LiMoP2O7 (P21): theory against experiment

Volume: expt.: 12.40 Å³/atom (diffraction) | calculated: r²SCAN+U 12.61 Å³/atom